Calculations on HfGeNb2O8 (Pmm2) with r2SCAN+rVV10 yield a mean atomic volume of 11 Å³ per atom.
Calculations on orthorhombic TiNiSi (Pnma) with PBEsol yield a mean atomic volume of 13 Å³ per atom. Measurements on TiNiSi (Pnma) find a volume of 13.19 Å³/atom (diffraction).
Calculations on MnFeCoNi (Pmm2) with MACE-MPA-0 (machine-learned potential) yield a mean atomic volume of 11 Å³ per atom.
With PBEsol, we obtain for CoNi4Si10 (I4/m) (under 5 GPa pressure) a mean atomic volume of 13 Å³ per atom.
With r²SCAN, we obtain for CaO2 (calcium dioxide) (I4/mmm) a mean atomic volume of 12 Å³ per atom.
With PBE, we obtain for Hg2ZnSTe2 (Imm2) a mean atomic volume of 31 Å³ per atom.
With PBEsol, we obtain for gamma-TaNO (-0.5% strain applied along the [010] axis) a mean atomic volume of 13 Å³ per atom. Measurements on unstrained TaNO (C2/m) find a volume of 13.51 Å³/atom (diffraction).
Calculations on MgAl3 (Cmmm) (+1.5% isotropic strain within the (001) plane) with PBEsol yield a mean atomic volume of 18 Å³ per atom.
Calculations on Li2CO3 (dilithium carbonate) (C2/m) with PBEsol yield a mean atomic volume of 9 Å³ per atom. When Li2CO3 (C2/c) is measured, the volume is 9.88 Å³/atom (diffraction).
Calculations on CoPt2Fe (R-3m) with PBEsol (remark: doubtful) yield a mean atomic volume of 13 Å³ per atom.
Calculations on In5PAs3Sb (Cm) with PBEsol yield a mean atomic volume of 29 Å³ per atom.
With PBE, we obtain for SnGeO4 (Cmmm) a mean atomic volume of 11 Å³ per atom.
With MACE-MPA-0 (machine-learned potential), we obtain for MnFePtNi (P4mm) (-0.8% isotropic strain within the (110) plane) a mean atomic volume of 13 Å³ per atom.
With PET-MAD-S 1.6 (machine-learned potential), we obtain for AgInSTe (I212121) (-1.5% strain applied along the [010] axis) a mean atomic volume of 29 Å³ per atom.
With MACE-MPA-0 (machine-learned potential), we obtain for In3AlO6 (R3) (ordering with R3 symmetry, 50% of pairs unlike) a mean atomic volume of 12 Å³ per atom.
Calculations on Pt3CdO6 (Cmmm) with MACE-MPA-0 (machine-learned potential) yield a mean atomic volume of 12 Å³ per atom.